| Formula | Space group | System | Theory | Remark | Result | measured |
|---|---|---|---|---|---|---|
| rhombohedral W5Ti3 | R32 | - | EAM (force field) | without LO-TO splitting | ω_max(Γ) 372 cm-1 | - |
| tetragonal Nb2TaRu3 | P4/mmm | - | PBEsol | - | bulk modulus K 254 GPa | - |
| B2 ScRu | - | - | r2SCAN | - | resistivity ρ at 300 K 7 μΩ-cm | - |
| InP | - | -1% isotropic strain within the (001) plane | PBE0@PBE | - | theoretical minimum direct band gap 1.997 eV | unstrained InP (F-43m): band gap 1.35 eV (300 K) |
| CaMoO4 | I41/amd | on the lattice of CaCrO4 | PBEsol | - | mean nearest-neighbor separation 1.842 angstrom; mean bond length between the Mo site and its 4 nearest neighbours 1.755 angstrom | - |
| rhombohedral BaCO3 | R3m | +3% [0001] uniaxial strain | PBEsol | - | c33 42.04 GPa; c44 19.48 GPa; strain energy 0.813 meV per atom; uniaxial normal stress (compression negative) 0.749 GPa; Poisson's ratio (Hill) 0.289; polycrystalline longitudinal sound velocity 4.290 km s⁻¹ | - |
| tetragonal LaC2 | - | +2.4% equibiaxial strain in (001), other strain components zero | WC | - | near-Fermi-level density of states (DOS, window half-width ≈ 0.2 eV) 0.344 states/eV per atom; mean Fermi speed 7.292 10⁵ m/s; strain energy 13.27 meV per atom; mean in-plane stress σ∥ (positive = tensile) 4.925 GPa | - |
| cubic Ba2MgWS6 | Fm-3m | - | HSE06 | - | theoretical band gap 0.4 eV | - |
| tetragonal AlBAs2 | P-4m2 | +1% [100] uniaxial strain | PBEsol | - | volume per atom 18 Å^3/atom | - |
| B2 RuAl | Pm-3m | - | PBEsol | - | near-Fermi-level density of states (DOS, window half-width ≈ 0.4 eV) 0.739 states/eV per atom; G_VRH 114.7 GPa; Young's modulus (Voigt–Reuss–Hill average) 293.3 GPa; c11 338.4 GPa; c12 162.0 GPa; c44 136.7 GPa | shear modulus 106 GPa (polycrystal, experimental column of Table 8), Young's modulus 267 GPa (B2) |
| Ag | - | -1% isotropic strain within the (001) plane | r2SCAN | - | resistivity ρ at 300 K 2 μΩ-cm | unstrained Ag (cubic, Fm-3m): resistivity 1.59 μΩ cm (293 K) |
| cubic Ga3AlP4 | P-43m | - | PBEsol | without LO-TO splitting | ω_max(Γ) 430 cm-1 | - |